PW91 predicts that Cs2Sn2Cl3Br3 (Pmmm) has a harmonic average of the effective mass of holes over crystal directions of 0.073 m_e. PET-MAD-S 1.6 (machine-learned potential) predicts that LaTiAl4 (P6/mmm) (+4.5% axial strain in the [11-20] direction) has a strain energy per atom of 12.32 meV/atom and a σ (uniaxial, tension positive) of 4.225 GPa. WC predicts that Ir (Fd-3m) has a volume per atom of 15.3 Å3/atom. In experiments on Ir (Fm-3m), the volume is 14.15 Å³/atom (diffraction). r2SCAN meta-GGA gives SnWO5 (Pmm2) (pressurized to 4 GPa) a theoretical direct gap E_g,dir of 0.877 eV. GGA-PBE predicts that t-HfO2 (+1.5% biaxial (001) strain at constant perpendicular cell length) has a wavenumber of the lowest-lying optical phonon at the Brillouin zone centre (negative if imaginary) of -63.89 cm⁻¹ and an ε_∞ (isotropic average) of 5.034. As measured, unstrained HfO2 (phase not stated) has an electronic permittivity of 4 (from refractive index squared). GGA-PBE predicts that CoNiCu2 (Imm2) has a theoretical bandgap energy of 0.00 eV. GGA-PBE gives MoSiC2 (R3m) (under biaxial strain of -1.2% in the (10-10) plane) a c-axis lattice parameter of 16.57 Å, a mass density of 5.319 g cm⁻³, an average nearest-neighbor distance of 1.924 Å, a smallest first-neighbour distance of carbon of 1.871 Å, a longest C bond length in the first coordination shell of 2.019 Å and a strain along the (10-10) plane normal of 0.914 %. GGA-PBE gives CSiO4 (F-43m) an effective mass of electrons of 0.65 m_e.